Simulation summary

* Cd<sub>3</sub>Ga [R-3m]: PBE ρ 7.732 g/cm³, avg. NN distance at the Ga site (12 neighbors) 3.122 Å
* GeO<sub>4</sub>Si [Cmmm], +3% uniaxial strain along [001], other dimensions held: HSE06@PBE calculated minimum direct band gap 4.042 eV
* Co<sub>3</sub>Pd [P-6m2]: PET-OMat-S (machine-learned potential) elastic stiffness c44 69.31 GPa, ν<sub>VRH</sub> 0.301, isotropic aggregate V<sub>P</sub> 5.455 km/s, speed of sound (shear waves, polycrystal) 2.909 km/s, Debye characteristic temperature from elastic data 420.9 K
* Al<sub>2</sub>CuRu [P4/mmm]: LDA enthalpy of formation -0.52 eV atom⁻¹
* HfSiO4 [Cmmm]: LDA (remark: doubtful) avg. NN distance at the Hf site (6 neighbors) 2.037 Å
* HfN<sub>2</sub>Ti [P4/mmm], +1% biaxial strain in the (100) plane, other dimensions held: PBEsol density of electronic states g(E) within roughly 0.2 eV on either side of the Fermi level 0.405 states/eV per atom, ⟨v<sub>F</sub>⟩ 7.477 10⁵ m/s, energy relative to the unstrained structure 4.404 meV per atom, mean in-plane stress σ<sub>∥</sub> (positive = tensile) 6.676 GPa
* BAlSb2 [P-4m2], +2.4% uniaxial strain along [110], other dimensions held: PBE average distance from each atom to its closest neighbor 2.464 Å, shortest B nearest-neighbour distance 2.402 Å, largest B–ligand distance in the first coordination shell 2.402 Å
* CuS [P4<sub>2</sub>/mmc], at 5 GPa: PET-MAD-S 1.6 (machine-learned potential) (remark: without LO-TO splitting) ω<sub>max</sub>(Γ) 390 cm^-1; vs observed: CuS (P63/mmc): highest zone-centre phonon = 475 cm⁻¹ (film, Raman spectroscopy)